Simulation summary

| formula | symmetry | case | functional | remark | result | lab value |
|---|---|---|---|---|---|---|
| copper peroxide (CuO2) | P4_2/mnm | - | PBE | - | computed band-gap energy 0.00 eV | - |
| YAuH2O4 | Pm | - | PBE | - | cell length a 4.670 Å; unit cell dimension b 3.678 Å; lattice parameter c 5.201 Å; ρ_calc 6.559 g/cm3; average nearest-neighbour interatomic distance 1.453 Å; β angle of the conventional unit cell 94.27 degrees | - |
| ScAl4BN6 | P3m1 | - | PBEsol | - | average volume per atom 10.3 A^3/atom | - |
| titanium (Ti) | Fm-3m | - | revPBE | - | average volume per atom 17.8 A^3/atom | Ti (P63/mmc): volume = 17.66 Å³/atom (diffraction) |
| GaAlNSb | P3m1 | - | PBEsol | doubtful: it includes the strain energy of another functional's geometry | ΔEf -0.14 eV per atom | - |
| PbSnSSe | Amm2 | -0.8% uniaxial strain along [100] | vdW-DF-C09 | - | reciprocal of the direction-averaged inverse hole effective mass 0.122 m_e; strain-induced change in total energy 0.277 meV per atom; uniaxial stress (tension positive) -0.426 GPa | - |
| Hf2Ag | I4/mmm | - | PBE | - | density of states N(E) averaged over approximately EF ± 0.2 eV 0.419 states/eV per atom; Fermi-surface average of vF 4.528 10⁵ m/s | - |
| fcc nickel | - | +0.75% biaxial strain in the (111) plane | MACE-MPA-0 (machine-learned potential) | - | strain-induced change in total energy 1.650 meV per atom; mean in-plane stress σ∥ (positive = tensile) 3.168 GPa | - |
| Cs4MgNi3F12 | R-3m | - | r²SCAN | - | net magnetization 0.30 μB per atom | - |
| CsHgSe | Cmcm | on the lattice of CsAuSe | r²SCAN | - | density of states N(E) averaged over approximately EF ± 0.2 eV 1.011 states/eV per atom | - |
| BeCrN2 | P6_3/mmc | - | PBEsol | - | average volume per atom 7.0 A^3/atom | - |
| Mn2PCl | P3m1 | spins ferromagnetic | r²SCAN | - | net magnetization 1.80 μB per atom | - |
| InBeAs | P63/mmc | - | PBE | - | density of states N(E) averaged over approximately EF ± 0.2 eV 0.231 states/eV per atom | - |
| CLLC (Cs2LiLaCl6) | P4/mmm | -2% biaxial strain in the (001) plane | PBE | - | cell length a 7.436 Å; lattice parameter c 5.685 Å; ρ_calc 3.298 g/cm3; average nearest-neighbour interatomic distance 2.855 Å; shortest Cs nearest-neighbour distance 3.718 Å; maximum first-shell bond length around cesium 3.873 Å | Cs2LiLaCl6 (elpasolite, Fm-3m): density = 3.3 g/cm³ (single crystal, Ce-doped) |
| Fe2SeTe | - | two-dimensional (2D) nanosheet | PBEsol | - | average nearest-neighbour interatomic distance 2.400 Å; vertical height h between the lowest and highest atoms 3.696 Å; cell length a 3.504 Å; unit cell dimension b 7.010 Å; average Se-site bond length (4 nearest neighbors) 2.362 Å | - |
| benitoite-type BaTiSi3O9 | - | - | rigid-ion Morse (force field) | - | average volume per atom 13.8 A^3/atom | volume = 13.31 Å³/atom (diffraction) |
| Al4Te2SeS | P3m1 | +3% biaxial strain in the (0001) plane | PBE+D3(BJ) | - | cell length a 3.972 Å; lattice parameter c 16.21 Å; ρ_calc 3.556 g/cm3; average nearest-neighbour interatomic distance 2.543 Å; shortest Se nearest-neighbour distance 2.525 Å; maximum first-shell bond length around selenium 2.525 Å | - |
| cadmium titanium oxide (CdTiO3) | R3c | - | PBEsol | - | ΔEf -2.31 eV per atom | CdTiO3 (phase not stated): formation enthalpy = -2.5513 eV/atom (298 K) |
| V2Se3Te | - | sheet | PBEsol | doubtful | work function 5.01 eV | - |
| GeSiC2 | P3m1 | - | GLLB-SC | - | computed direct band gap 4.207 eV | - |
| InGaN2 | P3m1 | - | LDA | - | ΔEf -0.56 eV per atom | - |
| HgBa2CoO4 | P4/mmm | - | RPBE | doubtful: it includes the strain energy of another functional's geometry | ΔEf -1.62 eV per atom | - |
| TiSnSi2O8 | P3 | P3 order with 25% unlike pairs | rigid-ion Morse (force field) | - | average volume per atom 19.5 A^3/atom | - |
| Ti7CN6 | R-3m | - | PET-OMat-S (machine-learned potential) | - | average volume per atom 9.7 A^3/atom | - |